Simulation summary

Formula  Space group  System  Functional  Remark  Result  measured
Co2 Ge1 V1  Fm-3m, cubic  -  PBEsol  -  magnetic moment 0.65 μB per atom  -
Cr1 N3 Nb1 Ti1  P-3m1, trigonal  P-3m1 order with 33% unlike pairs  PBE  doubtful: it includes the strain energy of another functional's geometry  total energy with respect to the P3m1-ordered phase -0.894 meV atom⁻¹  -
ordered Nb0.5Ta0.5C  P4/mmm, tetragonal  -  PBE  -  atomic volume 11.2 Å³ per atom  -
Al2 Nb1 Pt4 Ti1  P4/mmm, tetragonal  -  PET-OMat-S (machine-learned potential)  without LO-TO splitting  highest optical phonon frequency at Γ 313 cm⁻¹  -
Ge1 O8 Si1 Sn2  Pmmm, orthorhombic  -  HSEsol  -  calculated bandgap energy 2.80 eV  -
rutile NiF2  P42/mnm  -2.4% biaxial strain in the (001) plane  LAK  -  largest on-site spin moment 1.756 μ_B  unstrained NiF2 (rutile, P42/mnm): ordered moment 2 μB (for Ni)
IrAg  P-6m2  -  SCAN  -  enthalpy of formation 0.43 eV atom⁻¹  -
Cu2 Ti1 W1  P4/mmm, tetragonal  -  PBEsol  -  enthalpy of formation 0.16 eV atom⁻¹  -
Fe1 Pd1  R-3m, rhombohedral  -  r2SCAN  -  magnetic moment 1.69 μB per atom  Fe0.5Pd0.5 (alloy, Fm-3m): saturation moment per atom 1.604 μB
ordered Sn0.3125Ge0.4375Si0.25  P3m1, trigonal  -  GFN1-xTB (tight binding)  -  atomic volume 26.1 Å³ per atom  -
Bi1 O6 Pb2 Ta1  Pmm2, orthorhombic  -  PBE  -  conduction-band effective mass 0.58 m0  -
Co3 W1  Pmmm, orthorhombic  spins ferromagnetic  PBEsol  -  electronic density of states near the Fermi level (within about 0.4 eV) 1.113 states/eV per atom; DOS spin polarization near EF -23.59 %; largest on-site spin moment 1.323 μ_B  -
Pb2TiMnO6  P4/mmm  -  PBE  -  electronic density of states near the Fermi level (within about 0.2 eV) 0.116 states/eV per atom; DOS spin polarization near EF 92.14 %; largest on-site spin moment 2.494 μ_B  -
LiScBi2O7  C2  -  PBE  -  conduction-band effective mass 0.50 m0  -
Al5 As7 Ga2  C2, monoclinic  -3% biaxial strain in the (100) plane  PBE0@PBE  -  calculated minimum vertical band gap 3.030 eV  -
ordered W0.25Mo0.75Te2  Pmm2, orthorhombic  +2% uniaxial strain along [001], other dimensions held  HSE06@PBE  doubtful: the step to a band edge, which was taken from another method's bands, may not hold here  calculated bandgap energy 1.10 eV  -
In1 Li1 O1  P4/mmm, tetragonal  +1% biaxial strain in the (001) plane  MACE-MPA-0 (machine-learned potential)  -  strain energy 1.107 meV atom⁻¹; avg. in-plane stress (+ = tension) 1.268 GPa  -
Lu1 Te3  -  2D slab  r2SCAN  -  calculated bandgap energy 0.00 eV  -
Cl3 Cs1 Pb1  R3m, rhombohedral  -0.5% biaxial strain in the (0001) plane  PBEsol  -  lattice parameter a 7.898 Å; c-axis length 9.801 Å; volumetric mass density 4.201 g/cc; mean nearest-neighbour (NN) spacing 3.022 Å; distance from cesium to the closest atom in its first coordination shell 3.896 Å; distance from Cs to its farthest first-shell neighbor 4.072 Å  unstrained Cl3 Cs1 Pb1 (cubic perovskite, Pm-3m): density 4.168 g/cm³ (323 K, X-ray density)
O6 Si2 Sn1  C222, orthorhombic  -  SCAN  -  calculated bandgap energy 3.72 eV  -
Cu2InGaO4  P-6m2  -  MACE-MPA-0 (machine-learned potential)  -  atomic volume 13.0 Å³ per atom  -
WReS2Se2  P-6m2  -  optB88-vdW  -  single-crystal elastic constant C33 50.36 GPa; single-crystal elastic constant C44 11.96 GPa; ν_VRH 0.243  -
Ga2 In1 N2 Sb1  Imm2, orthorhombic  -1% biaxial strain in the (001) plane  MACE-MPA-0 (machine-learned potential)  -  atomic volume 17.2 Å³ per atom  -
C1 Sn1  P6_3mc, hexagonal  -  PBE0@PBE  -  calculated minimum vertical band gap 2.296 eV  -
Cd1 Te1  -  +1% uniaxial strain along [111]  PBE+D3(BJ)  -  strain energy 0.513 meV atom⁻¹; uniaxial normal stress (compression negative) 0.472 GPa  -
CuPt-ordered GaP0.5As0.5  -  -  PBE  -  enthalpy of formation -0.38 eV atom⁻¹  -
CsCr2O6  Fd-3m  -  PBE  -  electronic density of states near the Fermi level (within about 0.4 eV) 0.442 states/eV per atom; DOS spin polarization near EF 72.23 %; largest on-site spin moment 0.571 μ_B  -
Fe1 W1 Zn2  P4/mmm, tetragonal  -  PBEsol  -  volumetric mass density 11.41 g/cc; mean nearest-neighbour (NN) spacing 2.610 Å; lattice parameter a 2.610 Å; c-axis length 7.916 Å; average nearest-neighbor distance at the 14-coordinate W site 2.873 Å  -
ScGaN2  P3m1  on the lattice of ScAlN2  PBEsol  -  static k value 12.4  -
YLuTa2O8  C2  +3% uniaxial strain along [010], other dimensions held  PBE0@PBE  -  calculated minimum vertical band gap 6.913 eV  -
Cr1 S4 V1  P-6m2, hexagonal  +2.25% shear strain between [11-20] and [0001]  PBE+D3(BJ)  -  mean nearest-neighbour (NN) spacing 2.309 Å; distance from chromium to the closest atom in its first coordination shell 2.292 Å; distance from Cr to its farthest first-shell neighbor 2.294 Å  -
VSnS3Se  P21/m  -  LDA  -  magnetic moment 0.12 μB per atom  -